EAM (force field) gives TiCoAl2 (P4/mmm) a volume of 15.3 Å³/atom.
SevenNet-l3i5 (machine-learned potential) gives WHfN2 (P-6) a volume of 11.8 Å³/atom.
DFT (PBEsol) predicts that Cr6Cu2CN (Fm-3m) has a volume of 10.6 Å³/atom.
rVV10 gives NbSTe (R3m) a volume of 24.1 Å³/atom.
LDA+U predicts that CrMoO6 (Pm) has a volume of 11.3 Å³/atom.
PET-OMat-S (machine-learned potential) predicts that ordered Mg0.5Zn0.5O (R-3m) has a volume of 9.9 Å³/atom.
SevenNet-l3i5 (machine-learned potential) predicts that Ta2Br (C2/m) has a volume of 19.6 Å³/atom.
SevenNet-l3i5 (machine-learned potential) predicts that SnSrAu2O4 (P-3m1) ((10-10) biaxial strain, ε = +1.2%) has a volume of 18.0 Å³/atom.
DFT (PBEsol) predicts that tetragonal PbTiO3 (P4mm) (+1% biaxial strain in the (110) plane) has a volume of 12.9 Å³/atom. In experiments on unstrained PbTiO3 (P4mm), the volume is 12.62 Å³/atom (298 K, diffraction).
rev-vdW-DF2 predicts that 2H-WSe2 (P63/mmc) has a volume of 20.6 Å³/atom. Measurements on WSe2 (P63/mmc) find a volume of 20.26 Å³/atom (diffraction).
DFT (PBE) predicts that ordered Ga0.5Al0.5N (P3m1) (under 0.5 GPa pressure) has a volume of 11.2 Å³/atom.
DFT (PBE) gives molybdenum (under 5 GPa pressure) a volume of 15.5 Å³/atom. Measurements on Mo (Im-3m) at ambient pressure find a volume of 15.59 Å³/atom (diffraction).
DFT (PBEsol) gives Pb2MgSe2Te (Imm2) a volume of 27.7 Å³/atom.
DFT (PBE) gives TaCuAl2 (I4/mmm) a volume of 15.6 Å³/atom.
CHGNet 0.3.0 (machine-learned potential) gives ordered Ge1.5Si1.5N4 (Cc) a volume of 11.7 Å³/atom.
MACE-MPA-0 (machine-learned potential) predicts that rhombohedral double perovskite TaBiBa2O6 has a volume of 16.3 Å³/atom.
PET-OMat-S (machine-learned potential) predicts that Sn2CuAg5 (Pm) has a volume of 18.7 Å³/atom.
SevenNet-0 (machine-learned potential) gives VTi2WO8 (C222) (+1.2% axial strain in the [010] direction) (remark: doubtful: it relaxed to a cell whose proportions differ from the given one's by over 8%) a volume of 12.3 Å³/atom.
DFT (PBEsol) gives ordered Si0.5Ge0.5O2 (P6_3mc) (remark: doubtful) a volume of 19.3 Å³/atom.
rVV10 gives CdPbS2 (P4/mmm) a volume of 24.4 Å³/atom.
MACE-MPA-0 (machine-learned potential) gives HfSnZn2O6 (R3) a volume of 11.9 Å³/atom.
DFT-LDA predicts that rock-salt caesium bromide has a volume of 44.1 Å³/atom.
RPBE gives PbSn3In4 (I-42m) a volume of 30.4 Å³/atom.
DFT-LDA gives ordered In0.5Ga0.5Sb (P3m1) a volume of 30.7 Å³/atom.